crystal, space group, system, measured, theory, average volume per atom [Å³ per atom]
monoclinic Ag2AuSn, C2/m, -, -, PET-OMAD-S (machine-learned potential), 18.3
BaYAg2, P4/mmm, -, -, GGA-PBEsol, 27.0
cubic H6Na2Pd, Fm-3m, +1% strain applied along the [001] axis, -, r2SCAN meta-GGA, 10.7
monoclinic AsIn6P3Sb2, C2/m, -, -, GAM, 25.7
cubic AgF6InRb2, Fm-3m, -, -, B1WC, 17.6
ceria (CeO2), Fm-3m, +0.5% biaxial strain in the (111) plane, "unstrained CeO2 (Fm-3m): volume 13.18 Å³/atom (298 K, diffraction)", optPBE-vdW, 13.8
trigonal Ge2O6Sn, P-31m, -, -, DFT-LDA, 10.2
Ruddlesden-Popper Ba2ZrO4, I4/mmm, -1% uniaxial strain along [100], unstrained Ba2ZrO4 (I4/mmm): volume 17.16 Å³/atom (diffraction), vdW-DF, 17.8
rhombohedral C2CdNiO6, R-3, +2% biaxial strain parallel to (0001), -, HSE06 hybrid DFT, 10.4
orthorhombic In4OSTe4, Imm2, -, -, GGA-PBEsol, 39.4
cubic CaO4Sr3, Pm-3m, -, -, r2SCAN meta-GGA, 16.5
tetragonal CoCu2Ni, I-4m2, -, -, EAM (force field), 11.4
trigonal Al2CHf4N, P-3m1, -, -, r2SCAN meta-GGA, 16.1
monoclinic K4O3Pd2S3, Cm, -, -, r²SCAN+rVV10, 18.9
Mg3Zn3Se4Te2, P3m1, -, -, r2SCAN meta-GGA, 26.6
tetragonal AgHf2Ti, P4/mmm, -, -, HISS, 19.8
tetragonal Al3BN2P2, P-4m2, -, -, TPSS, 13.0
tetragonal CaCd3La2, P4/mmm, -, -, BEEF-vdW, 30.8
TlInZnSiTe4, I222, -, -, HISS, 30.7
orthorhombic MoNb5, Cmmm, -, -, GGA-PBEsol, 17.1
cubic Cu4NbZn, F-43m, -, -, HSE06 hybrid DFT, 13.3
layered hexagonal MgMoN2, -, -, "volume 9.68 Å³/atom (298 K, diffraction)", r²SCAN+SOC, 9.6
Ge2Si, I-4m2, -, -, PET-OMAD-S (machine-learned potential), 21.7
NaBaAlH6, F-43m, -, -, rSCAN, 12.6